Computed values

Crystal & Symmetry & Method & Remark & Computed band gap [eV] & experiment \\
\hline
Pd2HfO5 & P21 & r²SCAN & - & 0.4 & - \\
HgMoSe2 & P-6m2 & HSE06 & - & 0.4 & - \\
SrCu2O2 & I41/amd & r²SCAN & - & 2.1 & band gap 3.3 eV \\
MnIr & P4/mmm & GGA-PBEsol & - & 0.0 & - \\
o-terbium manganite & - & HSE06 & 4f levels left out & 2.7 & smallest direct gap 1.7 eV (single crystal, 295 K, ellipsometry) \\
Li(CF4)3(PF6) & P-1 & GW (G₀W₀@r²SCAN) & - & 14.0 & - \\
trilithium niobate & C2/m & HSE06 & - & 5.8 & - \\
olivine-type Mg2GeS4 & - & HSE06 & - & 3.5 & - \\
Mo2Be17 & R-3m & r²SCAN & - & 0.0 & - \\
La3Ru & Pnma & r²SCAN & - & 0.0 & - \\
RhSbO4 & I41md & r²SCANh & - & 1.8 & - \\
BaGeIrO6 & P-31c & HSE06 & - & 1.7 & - \\